C16H4N2S2F6 (P-1): theory against experiment

### Volume
| source | value | notes |
|---|---|---|
| HSE06+D3 | 12.18 Å³/atom | calculated |
| r2SCAN+D3(BJ) | 11.73 Å³/atom | calculated |
| rVV10 | 11.68 Å³/atom | calculated |
| r2SCAN+rVV10 | 11.49 Å³/atom | calculated |
| experiment | 11.86 Å³/atom | 93 K, diffraction |